Q: What does DFT-HSE06 give for rhombohedral Al4C3 (space group R-3m)?
A: The calculated minimum direct band gap is 2.89 eV.

Q: What does HSEsol give for cubic MgZn₃S₄ (space group P4̄3m)?
A: The calculated minimum direct band gap is 3.50 eV, the density ρ is 3.61 g/cm^3 and the energy relative to competing phases is 26 meV atom⁻¹.
Experiment gives Zn0.75Mg0.25S (alloy, P63mc) a band gap of 3.95 eV (film, 300 K, optical transmission).

Q: What does DFT-HSE06 give for monoclinic Li₂Sc(HPO₄)(PO₄) (space group P2₁)?
A: The calculated minimum direct band gap is 7.01 eV.

Task: estimate the DFT-HSE06 result for hexagonal ErGaO₃ (remark: 4f levels left out).
Answer: calculated minimum direct band gap 4.78 eV

Task: estimate the DFT-r2SCAN result for hexagonal manganese monosulfide (space group P6₃/mmc).
Answer: calculated minimum direct band gap 1.52 eV

Task: estimate the DFT-HSE06 result for orthorhombic strontium gallium sulfide (space group Cccm).
Answer: calculated minimum direct band gap 3.94 eV

Task: estimate the DFT-HSE06 result for monoclinic AgMgGaSe₃ (space group Cm).
Answer: calculated minimum direct band gap 1.36 eV

Task: estimate the DFT-HSE06 result for orthorhombic GdV₂O₄ (space group Pnma).
Answer: calculated minimum direct band gap 1.66 eV, density ρ 6.96 g/cm^3 and energy relative to competing phases 56 meV atom⁻¹

Task: estimate the DFT-HSE06 result for hexagonal Ca₄Mg₃H₁₄ (space group P6̄2m).
Answer: calculated minimum direct band gap 4.29 eV

Q: What does DFT-HSE06 give for CuCd2AlSe4 (space group Cm)?
A: The calculated minimum direct band gap is 1.19 eV.

Task: estimate the DFT-HSE06 result for orthorhombic yttrium orthoscandate (space group Ibca).
Answer: calculated minimum direct band gap 5.64 eV

Task: estimate the DFT-HSE06 result for elpasolite Rb₂NaYF₆.
Answer: calculated minimum direct band gap 8.84 eV

Task: estimate the DFT-HSE06 result for cubic elemental antimony (space group I4̄3m).
Answer: calculated minimum direct band gap 1.42 eV

Task: estimate the DFT-HSE06 result for monoclinic In₂GeI₈ (space group C2/m).
Answer: calculated minimum direct band gap 2.52 eV and calculated band-gap energy (incl. SOC) 2.22 eV

Q: What does DFT-HSE06 give for rhombohedral Gd₃InO₆ (space group R3̄)?
A: The calculated minimum direct band gap is 5.20 eV.

Task: estimate the DFT-HSE06 result for RbGa3 (space group I-4m2).
Answer: calculated minimum direct band gap 0.78 eV and calculated band-gap energy (incl. SOC) 0.57 eV

Q: What does DFT-HSE06 give for diaspore (aluminum oxide hydroxide)?
A: The calculated minimum direct band gap is 7.63 eV.

Q: What does DFT-HSE06 give for rhombohedral In₃CrO₆ (space group R3̄)?
A: The calculated minimum direct band gap is 3.03 eV.

Task: estimate the DFT-HSE06 result for rhombohedral thallium bismuth ditelluride (space group R3̄m).
Answer: calculated minimum direct band gap 0.67 eV

Q: What does DFT-HSE06 give for monoclinic Cu₂SiSe₃ (space group Cc)?
A: The calculated minimum direct band gap is 1.40 eV and the calculated band-gap energy (incl. SOC) is 1.36 eV.

Task: estimate the DFT-HSE06 result for rhombohedral Al₃O₃N (space group R3̄m).
Answer: calculated minimum direct band gap 5.86 eV

Q: What does DFT-HSE06 give for tetragonal Na₂BaSiS₄ (space group I4̄2m)?
A: The calculated minimum direct band gap is 3.97 eV.

Task: estimate the DFT-HSE06 result for orthorhombic PrVO₃ (remark: 4f levels left out).
Answer: calculated minimum direct band gap 2.78 eV

Q: What does r2SCAN+U give for orthorhombic BaPr₃Ni₂O₈ (space group Amm2) (remark: 4f levels left out)?
A: The calculated minimum direct band gap is 0.55 eV and the calculated band-gap energy (incl. SOC) is 0.54 eV.